Computed values

Calculations on a substitutional N impurity at the O site (N_O) (site 1 of 2) in Al₂GaInO₆ (R3, no. 146) (dopant: N, 16.7%) with PBE+D3(BJ) yield a net μ_spin per cell of 1 μ_B and a highest spin moment of any atom of 0.629 μ_B.
Calculations on t-HfO₂(100) (7.1 Å thick layer) with HSE06@PBE yield an E_vac − E_VBM of 7.04 eV.
Calculations on ordered Ga₀.₇₅Al₀.₂₅N(112̄0) (P3m1, no. 156) (8.0 Å thick layer) with WC yield a theoretical Eg (direct) of 1.810 eV. When Ga0.75Al0.25N (alloy, P63mc) is measured, the band gap is 3.95 eV (film, 106 nm, 300 K, spectroscopic ellipsometry).
Calculations on SnInAg(112̄0) (P3m1, no. 156) (3.5 Å thick layer) with GGA-PBEsol yield a workfunction of 4.38 eV.
Calculations on Se (Pm3̄m, no. 221) with r2SCAN+D3(BJ) yield an electronic density of states near the Fermi level (within about 0.4 eV) of 0.486 states/eV per atom.
Calculations on SnP (I4mm) with GGA-PBEsol yield an atomic volume of 21.7 Å³/atom.
Calculations on MoSeTe (P6₃mc, no. 186) with rSCAN yield a direction-averaged hole mass mh (harmonic mean) of 1.019 m0.
With LDA, we obtain for PtSSe (P3̄m1, no. 164) an electronic density of states near the Fermi level (within about 0.4 eV) of 0.221 states/eV per atom.